First-principles data

r²SCAN predicts that Dy1 Fe4 Si2 (Pnnm) (no spin) has a mass per unit volume of 8.14 g/cm3 and a N(E$_F$) of 1.433 per eV per atom.
r²SCAN predicts that LuYCo2C2 (P-4m2) has a largest local moment of 1.28 μ_B, a net magnetization of 0.00 T, an absolute spin polarisation at the Fermi level of 0.00 % and an energy change from FM to the most stable non-FM ordering of -52 meV per magnetic atom.
r²SCAN gives Mg$_3$NbO$_5$ (P1) (without spin polarization) an E$_f$ of -2.88 eV atom⁻¹.
r²SCAN gives Tl$_4$O(CO$_3$) (Pc) a theoretical min. direct gap of 2.08 eV.
r²SCAN+DMFT at 600 K, paramagnetic predicts that La$_9$Ni$_5$O$_{19}$ (Fmm2) has a largest instantaneous local magnetic moment along one axis from DMFT of 1.88 μ_B and a maximum persistent local magnetic moment along one axis in the paramagnetic state (DMFT) of 1.82 μ_B.
r²SCAN gives Ti$_2$SiN$_4$ (Fd$\bar{3}$m) a mass per unit volume of 4.30 g/cm3, an energy relative to competing phases of 162 meV atom⁻¹, a cohesive energy of the solid of 6.14 eV atom⁻¹ and a N(E$_F$) of 0.05 per eV per atom.
r²SCAN+U gives Cr$_2$GeO$_5$ (Cc) a mass per unit volume of 5.39 g/cm3 and an energy relative to competing phases of 39 meV atom⁻¹.
r²SCAN predicts that Li$_3$WO$_5$H (P$\bar{1}$) has a theoretical bandgap energy of 3.94 eV.
r²SCAN gives AlMo$_4$N$_5$ (Pm) a theoretical bandgap energy of 0.00 eV.
an optimally tuned hybrid (PBE-based) predicts that RbPO$_3$ (R3m) has a tuned fraction of short-range exact exchange of 45.8 % and a spread of the WF selected for tuning of 3.00 Å².
r²SCAN predicts that Ta2RuAu (Pmma) has an E$_f$ of -0.26 eV atom⁻¹.
r²SCAN predicts that TeO$_3$ (Im$\bar{3}$) has a cell volume per atom of 12.1 Å³/atom. As measured, TeO3 (R-3c) has a volume of 11.27 Å³/atom (diffraction).
HSE predicts that mullite-type Bi$_2$Fe$_4$O$_9$ has a theoretical bandgap energy of 3.59 eV. Experimentally, it has an optical gap of 2.13 eV (mullite-type, powder, direct transition, calcined above 873 K, diffuse reflectance).
r²SCAN predicts that HfNbMn$_4$ (R3m) has a shear elastic modulus of 95 GPa and a Young's modulus of elasticity of 202 GPa.
r²SCAN predicts that HfZn$_3$ (P$\bar{3}$m1) has an incompressibility of 113 GPa.
the RPA on the bulk modulus (on r²SCAN's orbitals) predicts that Pd$_2$PtCuHg$_2$ (P4mm) has a B$_{RPA}$ of 157 GPa.
r²SCAN+rVV10 predicts that Cu$_3$SF (P2$_1$) has an E$_f$ of -0.57 eV atom⁻¹.
r²SCAN+U predicts that Cu$_3$FeO$_3$ (Pca2$_1$) has an energy gain of noncollinear order over the lowest collinear state of 9.0 meV per magnetic atom, an energy lowering due to spin noncollinearity with the structure frozen of 3.9 meV per magnetic atom, an energy lowering from the trial's own spin structure to the most stable one found, whether collinear or non-collinear of 9.0 meV per magnetic atom and a stabilization energy of the lowest collinear or noncollinear state relative to the ferromagnet of 169 meV per magnetic atom.
r²SCAN predicts that NiPtAl (Pnma) has a cell volume per atom of 13.1 Å³/atom.
r²SCAN gives Co$_2$Ni (P$\bar{3}$m1) a shear elastic modulus of 72 GPa and a Young's modulus of elasticity of 194 GPa.
r²SCAN gives Ca3AlAs3 (Cmce) a cell volume per atom of 25.2 Å³/atom.
r²SCAN+rVV10 predicts that SnSiF (P$\bar{3}$) has a cell volume per atom of 21.9 Å³/atom.
r²SCAN+D4 predicts that SbSe (P$\bar{3}$m1) has a mass per unit volume of 5.90 g/cm3, an energy relative to competing phases of 23 meV atom⁻¹ and a N(E$_F$) of 0.03 per eV per atom.
r²SCAN+rVV10 gives WOI2 (C2/m) a cell volume per atom of 27.5 Å³/atom.
r²SCAN+U predicts that NiPtGeO5 (P21/c) has an E$_f$ of -1.26 eV atom⁻¹.
r²SCAN+U gives TiGeRuO6 (P21/c) an E$_f$ of -2.10 eV atom⁻¹.
r²SCAN gives mackinawite (FeS) a shear elastic modulus of 17 GPa and a Young's modulus of elasticity of 40 GPa.
r²SCAN+rVV10 predicts that BiRuTaO7 (P63mc) has an E$_f$ of -1.67 eV atom⁻¹.
r²SCAN gives Ag3InGeO5 (P21/m) an E$_f$ of -1.07 eV atom⁻¹.
r²SCAN gives Na$_4$Li$_7$Cu$_3$SiTe$_9$ (C222$_1$) an incompressibility of 29 GPa.
r²SCAN+DMFT at 600 K with a fixed double counting predicts that TaMnB2 (Pnma) (double counting: fixed, bands: r2scan, kelvin: 600) has a DMFT magnetic-ion character of the band-edge states (lesser of the two edge values, 0 if there is no gap or a broad band defines it) of 0.00 %.
r²SCAN+U predicts that AgFeF$_5$ (C2/c) has an E$_f$ of -2.06 eV atom⁻¹.